DFT results

At the DFT (r2SCAN) level, Pb₆Se₅Te in #12 (remark: doubtful) shows an electron effective mass m* of 0.15 m₀.
According to PET-OMat-S (machine-learned potential), infinite-layer CuCaO₂ (under biaxial strain of -0.8% in the (110) plane) has a V/N of 11.9 Å³ per atom.
At the DFT (r2SCAN) level, CaTlO6Cl in P312 shows an electron effective mass m* of 0.45 m₀.
At the DFT (LDA) level, Cu₂BrI in #101 shows a calculated band gap of 1.62 eV.
According to DFT (r2SCAN), CoSi in #71 (+2.25% shear, axes [010] and [001]) (remark: without LO-TO splitting) has a top zone-centre optical mode of 534 cm⁻¹. In the lab, unstrained CoSi (B20 cubic, P213) shows a highest zone-centre phonon of 423.4 cm⁻¹ (single crystal, 40 K, inelastic neutron scattering).
According to PBEsol+SOC, HgCu₂Zr in #225 has a V/N of 15.6 Å³ per atom.
According to HISS, chalcopyrite-type SnZnSb₂ has a calculated band gap of 0.91 eV. Measurements on it find a band gap of 0.4 eV.
At the r²SCAN+D3(BJ)-ATM level, HfSe2Br2 in C2/m (remark: doubtful) shows a hole eff. mass (directional harmonic avg.) of 1.638 m₀.
According to HSE03, BeS in P-3m1 has a calculated band gap of 4.28 eV. Measurements on BeS (F-43m) find a band gap of 5.5 eV.
At the DFT (LDA) level, AgICl₆ in #225 shows a bulk modulus of 39 GPa.
According to DFT (LDA), Li2O in Fm-3m (-3% biaxial strain in the (110) plane) has a V/N of 7.2 Å³ per atom. Experimentally, unstrained Li2O (Fm-3m) has a volume of 8.23 Å³/atom (diffraction).
According to r²SCAN+SOC, Fr4ZnSb2 in R-3m has a calculated min. direct gap of 0.897 eV.